- Sr2P2O2S3 (space group C2/m): MACE-MPA-0+D3(BJ) (machine-learned potential) volume 19.2 Å^3/atom
- Mg4Mn4Si3Ge (space group I4mm), +1.5% uniaxial strain along [110]: PBEsol+SOC (remark: not the ground state) max. abs. orbital moment on a single atom 0.024 μ_B
- tetragonal BaSr2Cu intermetallic (space group No. 99): WC density of states within about 0.2 eV of the Fermi energy 1.067 states/eV per atom
- trigonal Pb2CoZnO2Se2 (space group No. 156): HISS (remark: not the ground state) hole conductivity effective mass (directional harmonic mean) 0.459 m₀, modulus of rigidity (Hill average) 25.53 GPa, Hill-averaged Young's modulus 68.03 GPa, C11 104.7 GPa, C12 53.97 GPa, C13 50.14 GPa
- orthorhombic NiSi2P3 (space group No. 44): HSE06 density of states within about 0.2 eV of the Fermi energy 0.114 states/eV per atom
- NiZnGaAl (space group F-43m): HSE06 calculated band gap 0.00 eV
- trigonal VTe2 (vanadium telluride) (space group No. 164): r2SCAN+SOC density of states within about 0.2 eV of the Fermi energy 0.727 states/eV per atom, max. atomic spin moment ms 1.663 μ_B, max. abs. orbital moment on a single atom 0.054 μ_B
- hexagonal La2Pd2GeAs (space group No. 187), at p = 1 GPa: HSE06 density of states within about 0.2 eV of the Fermi energy 0.450 states/eV per atom
- monoclinic LaYO4 (lanthanum yttrium oxide) (space group No. 8): PET-OMat-S+D3(BJ) (machine-learned potential) volume 14.1 Å^3/atom
- tetragonal Zr2N (zirconium nitride) (space group No. 141), (001) plane strained biaxially by +4.5%, remaining dimensions unchanged: WC density of states within about 0.2 eV of the Fermi energy 0.511 states/eV per atom
- orthorhombic VSn3O8 (vanadium tin oxide) (space group No. 71): MACE-MPA-0 (machine-learned potential) ΘD (elastic) 515.4 K
- chalcopyrite CuInTe2: PBEsol (remark: without LO-TO splitting) top zone-centre optical mode 180 cm⁻¹
- A15 Nb3Si (space group No. 223), +3% isotropic strain within the (001) plane: r²SCAN density ρ 7.393 g/cm3, nearest-neighbor distance averaged over all atoms 2.618 Å, shortest Si nearest-neighbour distance 2.836 Å, distance from Si to its farthest first-shell neighbor 2.923 Å, strain perpendicular to the (001) plane -1.976 %; vs experiment: unstrained Nb3Si (Ti3P type, P42/n): density = 7.53 g/cm³
- GaAl3P3Sb (space group Cm), at 2 GPa: LDA volume 21.3 Å^3/atom
- γ-Mg2GeO4, -1.5% [001] uniaxial strain: PET-OMAD-S (machine-learned potential) strain energy per atom 1.490 meV atom⁻¹, σ (uniaxial, tension positive) -3.185 GPa
- Zr3SSe5 (space group P3m1): LDA (remark: without LO-TO splitting) top zone-centre optical mode 316 cm⁻¹
- trigonal Pb2SnSTe2 (space group No. 156), at p = 3 GPa: CHGNet 0.3.0 (machine-learned potential) volume 29.5 Å^3/atom
- orthorhombic Hf3SeS (space group No. 63): HSE06 heat of formation -1.14 eV per atom
- orthorhombic Ga4NAs3 (space group No. 38), at the lattice parameters of Al4NAs3: PBEsol calculated band gap 0.00 eV
- rhombohedral NiPd2Pt3Sb6 (nickel palladium platinum antimonide) (space group No. 148): MACE-MPA-0 (machine-learned potential) polycrystalline transverse sound velocity 1.787 km s⁻¹, ΘD (elastic) 218.1 K
- monoclinic Ca3Zr2TiN6 (calcium zirconium titanium nitride) (space group No. 12): HSEsol+SOC volume 12.4 Å^3/atom
- Sr4As2ClBr (space group P2/m): rev-vdW-DF2 volume 32.1 Å^3/atom
- tetragonal Mg2SnSiN4 (space group No. 121), -4.5% [100] uniaxial strain: LDA calculated smallest direct gap 1.891 eV
- NiCo2GeSi2 (space group P4mm): PBEsol (remark: without LO-TO splitting) top zone-centre optical mode 371 cm⁻¹
- tetragonal Li2LuAlO4 (lithium lutetium aluminum oxide) (space group No. 121): PBEsol min. optical phonon freq. at Γ (imag. as negative) 177.3 cm⁻¹, direction-averaged optical dielectric constant 3.687, mean long-wavelength refractive index 1.920, linear birefringence (e-ray index minus o-ray index) 0.004
- cubic Pt6SnSb (platinum tin antimonide) (space group No. 225): HSE06 (remark: doubtful: it includes the strain energy of another functional's geometry) heat of formation -0.41 eV per atom
- orthorhombic LiTiZnGa intermetallic (space group No. 47): AM05 heat of formation -0.29 eV per atom
- monoclinic SrC2 (strontium carbide) (space group No. 12): WC calculated band gap 2.23 eV
- trigonal MgSrAu2Zn2 intermetallic (space group No. 164): LDA heat of formation -0.54 eV per atom
- InNiSn (space group F-43m): WC volume 19.3 Å^3/atom
- I-Cu2WS4: LDA (remark: without LO-TO splitting) top zone-centre optical mode 461 cm⁻¹
- cubic AuIn2 intermetallic (space group No. 225), +1% isotropic strain within the (110) plane: MACE-MPA-0 (machine-learned potential) volume 25.2 Å^3/atom; vs experiment: unstrained AuIn2 (Fm-3m): volume = 22.91 Å³/atom (diffraction)